formula & space group & theory & remark & result & experimental value \\
\hline
bismoclite (bismuth oxychloride) & - & r²SCAN+D3 & - & NAC-corrected ω$_{max}$ at Γ 542 cm^-1 & - \\
tetragonal Eu$_{2}$Ge$_{2}$OS$_{6}$Zn & P$\bar{4}$2$_{1}$m, #113 & LAK & - & lattice parameter along the a axis 9.464 Å; unit-cell edge length c 6.228 Å & a = 9.397, c = 6.159 Å (powder XRD) \\
B2 thallium chloride & - & MS2 & - & volume per atom 27.7 Å3/atom & volume = 29.68 Å³/atom (diffraction) \\
Mn$_{2}$Nb Laves phase & - & LAK & - & volume per atom 16.1 Å3/atom & - \\
Ca4Al6WO16 & I-43m & revPBE+D3 & D3 may have made this false & volume per atom 15.3 Å3/atom & volume = 14.85 Å³/atom (diffraction) \\
rock-salt tin telluride & - & rev-vdW-DF2 & - & elastic constant C$_{33}$ 123 GPa; elastic constant C$_{44}$ 16.2 GPa; elastic constant C$_{66}$ 16.2 GPa & C44 = 9.7 GPa (single crystal) \\
cochromite (cobalt chromite) & - & LDA & - & lattice parameter along the a axis 8.098 Å & a = 8.328 Å (cubic spinel, ceramic, X-ray diffraction) \\
tetragonal potassium copper fluoride & I4/mcm, #140 & HSEsol & - & NAC-corrected ω$_{max}$ at Γ 570 cm^-1 & - \\
MoBr3 & Pmmn & PBE0 & - & volume per atom 37.5 Å3/atom & volume = 28.53 Å³/atom (diffraction) \\
rock-salt lead telluride & Fm$\bar{3}$m, #225 & MS2 & - & ΔE$_{f}$ -0.36 eV/atom & formation enthalpy = -70.7 kJ/mol (298 K) \\
monoclinic silver orthovanadate & C2/c, #15 & r2SCAN & - & ΔE$_{f}$ -1.27 eV/atom & - \\
rhombohedral B$_{8}$Ce$_{15}$N$_{25}$ & R$\bar{3}$c, #167 & HSEsol & - & volume per atom 12.4 Å3/atom & volume = 13.38 Å³/atom (diffraction) \\